With r2SCAN+D4, we obtain for AlBS₃ [P3̄1m] a density of 2.52 g/cm³ and an energy above competing phases of 79 meV/atom.

Calculations on half-Heusler NaZnSb [F4̄3m] with HSE06 yield a calculated least direct gap of 0.66 eV and a density of 4.96 g/cm³.

With r2SCAN+rVV10, we obtain for rock-salt ZrN [Fm-3m] a net magnetic moment of 0.0 μB/atom.

With r2SCAN, we obtain for Li2AgBi [Fm-3m] a net magnetic moment of 0.0 μB/atom.

With r2SCAN, we obtain for LiBaPbSn [Cmcm] a volume of 31 Å³/atom.

Calculations on NiSbAs [Cc] with r2SCAN, of the electrons alone, at long wavelengths yield a refractive index of 5.177 and a birefringence of 0.326.

With LDA, we obtain for LiSbTe [F-43m] a volume of 24 Å³/atom.

With DD-RSH-CAM with spin-orbit coupling, we obtain for CaSnN₂ [R3̄m] a calculated band gap of 3.0 eV. In experiments on it, the band gap is 2.3 eV (UV-vis diffuse reflectance).

Calculations on NaBF4 [I41/a] with r2SCAN yield an energy above competing phases of 17 meV/atom.

Calculations on Cs₃BAs₂ [C2/c] with r2SCAN+rVV10 yield a volume of 38 Å³/atom.

With r2SCAN+rVV10, we obtain for LiAuAs2Te4 [C2/m] a net magnetic moment of 0.0 μB/atom.

Calculations on NiRuIr₂ [I4/mmm] with PBEsol yield a density of 17.31 g/cm³ and a states at Fermi level of 1.14 per eV per atom.